{"compound": "Ba2Sr2Se3Te", "space_group": "I4/mmm", "system": "at 2 GPa", "method": "B1WC", "computed VBM–CBM gap [eV]": 2.57}
{"compound": "Ga7AlTeSe7", "space_group": "P3m1", "system": "-1% uniaxial strain along [1-100]", "method": "HSE06+D3", "computed VBM–CBM gap [eV]": 1.41}
{"compound": "AgBi₂Ca", "space_group": "P4/nmm", "method": "PBEsol", "remark": "without LO-TO splitting", "highest-frequency Γ mode without LO–TO splitting [cm^-1]": 166}
{"compound": "C₄H₁₀N₂O₄", "space_group": "Pccn", "system": "-2% (010) biaxial strain", "method": "HSE06+D3(BJ)", "computed VBM–CBM gap [eV]": 7.04}
{"compound": "ordered BiSbSe₀.₅Te₂.₅", "space_group": "Cm", "system": "[100]–[010] shear strain: +3%", "method": "r2SCAN+D3(BJ)", "strain energy per atom [meV atom⁻¹]": 2.551, "shear stress component [GPa]": 0.832}
{"compound": "Ti4RhCo3", "space_group": "P4/mmm", "method": "PBEsol+DMFT", "largest paramagnetic-state d-shell local moment at long times [μ_B]": 0.524, "maximum equal-time d-shell moment [μ_B]": 1.626, "ratio of the quasiparticle effective mass to the band mass": 1.595}
{"compound": "B2 AuY", "method": "PET-OMat-S (machine-learned potential)", "remark": "without LO-TO splitting", "highest-frequency Γ mode without LO–TO splitting [cm^-1]": 95}
{"compound": "In2Al3AsBi4", "space_group": "R3m", "system": "on the lattice of In2Al3AsSb4", "method": "PET-MAD-S 1.6 (machine-learned potential)", "K_0 [GPa]": 60}
{"compound": "Ag₂CuFeO₈P₂", "space_group": "P4̄", "method": "LDA", "largest atomic spin magnetic moment [μ_B]": 3.729}
{"compound": "ordered In₀.₄Ga₀.₆P", "space_group": "Cm", "system": "+2.4% [010] uniaxial strain", "method": "HSE06", "volume [Å3/atom]": 22.6}
{"compound": "MnFe9CoPt", "space_group": "I4/mmm", "system": "I4/mmm order with 0% unlike pairs", "method": "PBEsol", "volume [Å3/atom]": 11.4}
{"compound": "hexagonal C40 Si₂Ti", "method": "r2SCAN+SOC", "volume [Å3/atom]": 14.0, "measured": "Si2Ti (Fddd): volume 14.14 Å³/atom (diffraction)"}
{"compound": "AlB2-type B₂Y", "method": "AM05", "volume [Å3/atom]": 11.8, "measured": "volume 12.12 Å³/atom (diffraction)"}
{"compound": "Ir₂Ni", "space_group": "P3̄m1", "system": "+1.5% (112̄0) biaxial strain", "method": "r2SCAN", "out-of-plane strain ε_⊥ for the (112̄0) orientation [%]": -0.870}
{"compound": "FeB-type TiSi", "space_group": "Pnma", "method": "PET-OMat-S (machine-learned potential)", "volume [Å3/atom]": 14.9}
{"compound": "AgNiTi₄", "space_group": "P4/mmm", "method": "OFR2", "remark": "doubtful: it includes the strain energy of another functional's geometry", "formation energy from the elements [eV/atom]": -0.18}